At the MACE-MPA-0 (machine-learned potential) level, tetragonal Zn$_{3}$Au$_{5}$ [P4/mmm, no. 123] shows an average volume per atom of 17 Å³/atom.
According to SevenNet-l3i5 (machine-learned potential), orthorhombic Pt$_{3}$Pd$_{2}$Co$_{4}$Fe [Pmm2, no. 25] (pressurized to 10 GPa) has an average volume per atom of 13 Å³/atom.
At the PBEsol level, orthorhombic Ga$_{3}$ZnTi$_{2}$ [Cmmm, no. 65] (uniaxial strain ε = -1.5% along [100]) shows an average volume per atom of 15 Å³/atom.
According to PBEsol, tetragonal Al$_{8}$Cr [I4/mmm, no. 139] has an average volume per atom of 15 Å³/atom.
According to MACE-MPA-0 (machine-learned potential), orthorhombic Co$_{2}$FeMnGe$_{2}$ [Pmc2$_{1}$, no. 26] (remark: doubtful: it relaxed to a cell whose proportions differ from the given one's by over 8%) has an average volume per atom of 12 Å³/atom.
At the r2SCAN level, Pd4In3Sb [Cmmm] shows an average volume per atom of 20 Å³/atom.
According to PET-OMat-S (machine-learned potential), cubic CoRhMnGe [F$\bar{4}$3m, no. 216] (uniaxial strain ε = -2% along [111]) has an average volume per atom of 13 Å³/atom.
According to PBEsol, orthorhombic MnCdSSe [Pmm2, no. 25] has an average volume per atom of 25 Å³/atom.
At the PET-OMat-S (machine-learned potential) level, hexagonal Sn$_{2}$Ti$_{3}$Zr$_{3}$Ge [P$\bar{6}$2m, no. 189] shows an average volume per atom of 20 Å³/atom.
According to PET-OMat-S (machine-learned potential), cubic strontium fluorotitanate [Fm$\bar{3}$m, no. 225] has an average volume per atom of 20 Å³/atom.
At the PET-OMat-S (machine-learned potential) level, trigonal RhC$_{6}$N$_{6}$H$_{3}$ [P$\bar{3}$1m, no. 162] (+1.2% isotropic strain within the (0001) plane) shows an average volume per atom of 14 Å³/atom.
At the rev-vdW-DF2 level, rhombohedral InBi$_{3}$S$_{6}$ [R$\bar{3}$m, no. 166] (R$\bar{3}$m-type order, 17% pairs of dissimilar atoms) shows an average volume per atom of 25 Å³/atom.
Measurements on Bi2O3 (P-421c) find a volume of 16.88 Å³/atom (diffraction). At the r2SCAN level, HP-Bi2O3 [P31c] shows an average volume per atom of 16 Å³/atom.
At the PBEsol level, YRu2GeSi [I4mm] shows an average volume per atom of 17 Å³/atom.
According to r²SCAN+D3(BJ), orthorhombic HfGeSeTe$_{3}$ [Cmc2$_{1}$, no. 36] (pressurized to 2 GPa) has an average volume per atom of 27 Å³/atom.
According to SevenNet-0 (machine-learned potential), tetragonal Cu$_{2}$Fe$_{5}$V [I4/mmm, no. 139] has an average volume per atom of 12 Å³/atom.
At the PET-OMat-S (machine-learned potential) level, trigonal V$_{5}$Ti [P$\bar{3}$m1, no. 164] shows an average volume per atom of 14 Å³/atom.
According to PBEsol, monoclinic TaSc$_{2}$C$_{2}$ [C2/c, no. 15] (-2% isotropic strain within the (001) plane) has an average volume per atom of 14 Å³/atom.
At the MACE-MPA-0 (machine-learned potential) level, hexagonal TiSc$_{3}$C$_{2}$ [P6$_{3}$/mmc, no. 194] (pressurized to 6 GPa) shows an average volume per atom of 16 Å³/atom.
According to MACE-MPA-0 (machine-learned potential), NbPt7 [Fm-3m] has an average volume per atom of 16 Å³/atom.
According to PET-OMat-S (machine-learned potential), Ti3Sn5 [Pmmm] has an average volume per atom of 22 Å³/atom.
According to PBEsol, hexagonal GaMo$_{2}$Si [P6$_{3}$/mmc, no. 194] has an average volume per atom of 16 Å³/atom.
In experiments on ScP (Fm-3m), the volume is 18.74 Å³/atom (diffraction). At the PBEsol level, rock-salt ScP [Fm-3m] shows an average volume per atom of 18 Å³/atom.
According to r2SCAN, Hg7Se6Te [R3m] (at 0.5 GPa) has an average volume per atom of 30 Å³/atom.
At the PET-MAD-S 1.6 (machine-learned potential) level, cubic Li$_{2}$IrMg [F$\bar{4}$3m, no. 216] shows an average volume per atom of 15 Å³/atom.
According to PBEsol, tetragonal AgPt$_{6}$Zr [P4/mmm, no. 123] (-2.4% isotropic strain within the (001) plane) has an average volume per atom of 15 Å³/atom.
At the r²SCAN-L level, RuAsSe [P21] shows an average volume per atom of 18 Å³/atom.
At the PBEsol level, tetragonal RuOs$_{3}$Ta$_{12}$ [I4/mmm, no. 139] shows an average volume per atom of 17 Å³/atom.
According to rev-vdW-DF2, MgCd2SnSe4 [Imm2] has an average volume per atom of 28 Å³/atom.
At the PBEsol level, orthorhombic barium cuprate [Cmmm, no. 65] (uniaxial strain ε = +0.8% along [010]) shows an average volume per atom of 15 Å³/atom.
According to rev-vdW-DF2, tetragonal Au$_{4}$Zr [I4/m, no. 87] (+2% isotropic strain within the (001) plane) has an average volume per atom of 18 Å³/atom.
Experimentally, GaCsTe2 (C2/c) has a volume of 38.40 Å³/atom (diffraction). According to r2SCAN, orthorhombic GaCsTe$_{2}$ [Ama2, no. 40] has an average volume per atom of 47 Å³/atom.